Simulation summary

- Ge5Si3 (space group R3m), +1.5% uniaxial strain along [0001]: LAK average electron effective mass 0.17 m_e
- B1 iron(II) oxide: GGA-PBEsol net spin moment 2.00 Bohr magnetons per atom
- ordered ZnS0.2Te0.8 (space group R3m): LDA direction-averaged hole mass mh (harmonic mean) 0.193 m_e
- LiFe6Ge4 (space group R-3m): GGA-PBEsol average volume per atom 12.4 A^3/atom [observed: volume 13.13 Å³/atom (diffraction)]